DFT results

FeTaO2Se2 (Cmmm, #65) by DFT (LDA) (remark: not the ground state) => highest spin magnetic moment among all atomic sites 2.821 μ_B
LiCrS2 (C2/m, #12) by rSCAN => highest spin magnetic moment among all atomic sites 2.676 μ_B; vs observed: LiCrS2 (P-3m1): ordered moment = 2.26 μB (powder, for Cr, neutron diffraction)
CsLuMn2O6 (P-6m2), at 1.5 GPa by SCAN => highest spin magnetic moment among all atomic sites 2.691 μ_B
spinel Mg2VO4, +2.4% [001]/[110] shear strain by DFT (LDA) => highest spin magnetic moment among all atomic sites 0.920 μ_B, energy difference ΔE with respect to the unstrained lattice 1.570 meV per atom, tangential stress 2.210 GPa